crystal  space group  system  experimental value  method  remark  result
WZrRb2Cl6  P-3m1, No. 164  -  -  MACE-MPA-0 (machine-learned potential)  doubtful: it relaxed to a cell whose proportions differ from the given one's by over 8%  elastic constant C44 7.42 GPa; Poisson's ratio (Hill average) 0.328; longitudinal speed of sound in a polycrystal 3.159 km/s; transverse speed of sound in a polycrystal 1.598 km/s; elastic Debye temperature 179.3 K
CuO  Fm-3m  -  -  r²SCAN  -  density of states within about 0.4 eV of the Fermi level 0.717 states/eV per atom
Zn2SrSb2  P-3m1, No. 164  in the unit cell of CaZn2Sb2  -  GGA-PBE  doubtful  density of states within about 0.2 eV of the Fermi level 0.046 states/eV per atom
Al2AsSb  R3m, No. 160  (0001) biaxial strain, ε = -1.6%  -  PBE+D3  -  mean electron effective mass 0.09 m_e
In3AlN4  Pm  -  -  LAK  -  volume 14.6 Å³/atom
TaHfSe4  -  free-standing 2D crystal, both in-plane lattice constants changed by +3%  -  PBEsol+SOC  -  calculated band gap 0.00 eV
GaAl5As6  P3m1  -  -  PBE+D3(BJ)  -  calculated band gap 1.36 eV
BeCdSSe  P3m1, No. 156  -  -  GGA-PBE  -  elastic Debye temperature 271.0 K
Cu3Ba2LuO6  P4/mmm, No. 123  -  -  r2SCAN+D4  -  density of states within about 0.4 eV of the Fermi level 0.323 states/eV per atom
Cu4Ni3  C2/m, No. 12  -  -  LDA  -  calculated band gap 0.00 eV
elpasolite LuLiCs2Cl6  -  -  -  r²SCAN  -  volume 28.2 Å³/atom
FeMgK2F6  C2/m, No. 12  -  -  GGA-PBE  -  volume 14.1 Å³/atom
SnGe3  P3m1, No. 156  sheared by +1.5% between the [1-100] and [11-20] axes  -  GGA-PBEsol  without LO-TO splitting  highest zone-center phonon frequency 269 cm-1
Ta2WN3  P-6m2, No. 187  in the unit cell of WMo2N3  -  GGA-PBEsol  -  density of states within about 0.2 eV of the Fermi level 0.330 states/eV per atom
GaYN2  R-3m, No. 166  -  -  PET-MAD-S 1.6 (machine-learned potential)  -  bulk modulus 185 GPa
cubic diamond (C)  -  -  volume 5.67 Å³/atom (323 K, diffraction)  r2SCAN+rVV10  -  volume 5.6 Å³/atom
naquite (FeSi)  -  (001) biaxial strain, ε = -0.8%  -  r²SCAN  -  lowest optical phonon at the zone centre (negative if imaginary) 232.3 cm⁻¹
SnTiS2Se2  P2/m, No. 10  -  -  PBE+D3(BJ)  -  volume 21.9 Å³/atom
NiMn2Fe3  P4/mmm, No. 123  -  -  GGA-PBEsol  -  density 8.655 g/cm³; mean distance to the nearest neighbour 2.397 Å; lattice constant a 2.777 Å; lattice constant c 8.364 Å; mean distance from the Mn site to its 14 nearest neighbours 2.560 Å
Sn2Co3Mn3  P4mm, No. 99  -  -  SCAN  not the ground state  density of states within about 0.2 eV of the Fermi level 0.787 states/eV per atom; spin polarisation near the Fermi level -45.45 %; largest spin moment on one atom 3.256 μB
Pb5Ge2Si5  P3m1, No. 156  -  -  PET-OMat-S (machine-learned potential)  -  formation energy 0.22 eV/atom
AlGa2Y2N5  R-3m, No. 166  in the unit cell of Sc2Ga2AlN5  -  GGA-PBE  -  calculated smallest direct gap 1.135 eV
TaIrO4  P21/c  -  -  r²SCAN  -  formation energy -1.94 eV/atom
Zr3GeO8  Amm2, No. 38  -  -  r²SCAN  doubtful: it includes the strain energy of another functional's geometry  formation energy -3.16 eV/atom